At the r²SCAN+SOC level, trigonal BaSi2 [P-3m1] (-1.5% biaxial strain in the (11-20) plane) (remark: doubtful) shows a ⟨vF⟩ of 5.701 10⁵ m/s.
At the HISS level, ZnAl2Se4 [I-42m] shows an atomic volume of 23.8 Å^3/atom. When ZnAl2Se4 (I-4) is measured, the volume is 23.58 Å³/atom (diffraction).